{"compound": "Ba3GeO", "space_group": "Pm-3m, #221", "method": "HSE06", "calculated electronic band gap [eV]": 0.00, "experiment": "Ba3GeO (orthorhombic inverse perovskite, Pnma): band gap = 0.58 eV (ceramic, 300 K, diffuse reflectance)"}
{"compound": "V2RuPt8", "space_group": "C2/m, #12", "method": "r2SCAN", "electronic density of states N(E_F) with SO coupling [per eV per atom]": 0.89, "cohesive energy E_c including the spin-orbit interaction [eV atom⁻¹]": 5.47}
{"compound": "Cs2VPoSe2", "space_group": "C2/m, #12", "method": "HSE06", "calculated E_g (direct) [eV]": 1.83, "calculated E_g^SOC [eV]": 1.67}
{"compound": "K3NdAs2S8", "space_group": "C2/c, #15", "method": "HSE06", "remark": "4f levels left out", "calculated electronic band gap [eV]": 2.75}